When Sn<sub>4</sub>Ge<sub>3</sub>Si<sub>5</sub> (Cm, No. 8) (2 GPa) is calculated with DFT (PBEsol), the volume is 25.8 Å³/atom.
When β-manganese(IV) oxide (+2.4% (001) biaxial strain) is calculated with DFT (r2SCAN), the volume is 9.5 Å³/atom. In experiments on unstrained MnO2 (P42/mnm), the volume is 9.25 Å³/atom (diffraction).
We ran DFT (r2SCAN) on Cd<sub>3</sub>ZnS<sub>2</sub>Se<sub>2</sub> (Cmm2, No. 35) and found that its volume is 25.4 Å³/atom.
When HfSiC<sub>2</sub> (P6<sub>3</sub>mc, No. 186) is calculated with DFT (PBEsol), the volume is 12.9 Å³/atom.
We ran DFT (PBEsol) on Cd<sub>4</sub>BeSe<sub>2</sub>Te<sub>3</sub> (Imm2, No. 44) and found that its volume is 29.2 Å³/atom.
We ran DFT (PBE) on In<sub>5</sub>GaSb<sub>6</sub> (C2/m, No. 12) (1 GPa) and found that its volume is 27.7 Å³/atom.
When Ga<sub>4</sub>Te<sub>2</sub>SeS (P3m1, No. 156) is calculated with PET-OMAD-S+D3(BJ) (machine-learned potential), the volume is 24.5 Å³/atom.
When Ge<sub>3</sub>C (P2/m, No. 10) (-1.2% (001) biaxial strain) is calculated with DFT (r2SCAN), the volume is 17.3 Å³/atom.
When silver(I) sulfide (Fm-3m, No. 225) is calculated with DFT (r2SCAN), the volume is 19.8 Å³/atom. As measured, Ag2S (P21/c) has a volume of 18.95 Å³/atom (diffraction).
When In4PSb3 (Cm) is calculated with PET-MAD-S 1.6 (machine-learned potential), the volume is 32.4 Å³/atom.
We ran PET-OMat-S (machine-learned potential) on GdCo2Ge2 (I4/mmm) and found that its volume is 16.2 Å³/atom.
When Pb<sub>2</sub>HfSnO<sub>6</sub> (P4mm, No. 99) (+1% (001) biaxial strain) is calculated with DFT (PBEsol), the volume is 14.1 Å³/atom.
We ran MACE-MPA-0 (machine-learned potential) on HfTi4N5 (Immm) (at 4 GPa) and found that its volume is 9.9 Å³/atom.
We ran PBE+D3(BJ) on Sn<sub>3</sub>SiS<sub>2</sub>Se<sub>6</sub> (P-3m1, No. 164) and found that its volume is 23.6 Å³/atom.
When rhombohedral Zn₂AsBr (R3m, rhombohedral) (uniaxially strained by +2.25% along [112̄0]) is calculated with PET-OMAD-S (machine-learned potential), the volume is 25.1 Å³/atom.
We ran DFT (LDA) on Au<sub>6</sub>CTe (P-6m2, No. 187) and found that its volume is 18.0 Å³/atom.
When monoclinic silver(I) carbonate (+4.5% (100) biaxial strain) is calculated with DFT (PBEsol), the volume is 13.0 Å³/atom. Measurements on unstrained Ag2CO3 (P21/m) find a volume of 12.57 Å³/atom (diffraction).
When AlB<sub>7</sub>N<sub>8</sub> (Pmm2, No. 25) (2 GPa) is calculated with PBE+D3(BJ), the volume is 9.2 Å³/atom.
We ran DFT (PBE) on antifluorite cuprous sulfide and found that its volume is 14.5 Å³/atom. In experiments on Cu2S (P43212), the volume is 15.02 Å³/atom (diffraction).
When La2GaAlO6 (P4/mmm) is calculated with MACE-MPA-0 (machine-learned potential), the volume is 11.5 Å³/atom.
We ran MACE-MPA-0 (machine-learned potential) on WMo7Ir5Pt3 (Pm) (-1% uniaxial strain along [001]) and found that its volume is 15.0 Å³/atom.
When La<sub>2</sub>LuAl<sub>3</sub>S<sub>9</sub> (Cmmm, No. 65) (6 GPa) is calculated with DFT (PBE), the volume is 19.1 Å³/atom.
When K3NaCr2O8 (P-3m1) (at 6 GPa) is calculated with DFT (PBE), the volume is 14.4 Å³/atom. Experimentally, K3NaCr2O8 (P-3m1) at ambient pressure has a volume of 15.97 Å³/atom (diffraction).
When MgZnTe<sub>2</sub> (Cm, No. 8) is calculated with DFT (LDA), the volume is 30.1 Å³/atom.
We ran PET-OMat-S (machine-learned potential) on IrNi3Ge2Si2 (Pm) (+3% biaxial strain in the (100) plane) and found that its volume is 14.0 Å³/atom.
We ran PET-OMat-S (machine-learned potential) on Pd2Ge (P63/mmc) (at 5 GPa) and found that its volume is 14.9 Å³/atom.
When HgZnSe<sub>2</sub> (P3m1, No. 156) is calculated with PET-OMat-S (machine-learned potential), the volume is 27.1 Å³/atom.
We ran DFT (r2SCAN) on Al<sub>4</sub>N<sub>3</sub>P (P-43m, No. 215) and found that its volume is 12.6 Å³/atom.
We ran MS2 on SnGe (P6<sub>3</sub>/mmc, No. 194) (6 GPa) and found that its volume is 21.5 Å³/atom.
We ran MACE-MPA-0 (machine-learned potential) on K2NaCl3 (P-3m1) (-1.5% biaxial strain in the (0001) plane) and found that its volume is 28.8 Å³/atom.
When ZrTi<sub>3</sub>O<sub>8</sub> (C2/m, No. 12) is calculated with DFT (PBE), the volume is 11.2 Å³/atom.
When Zr<sub>2</sub>N<sub>2</sub>O (I4/mmm, No. 139) is calculated with DFT (PBE), the volume is 17.9 Å³/atom.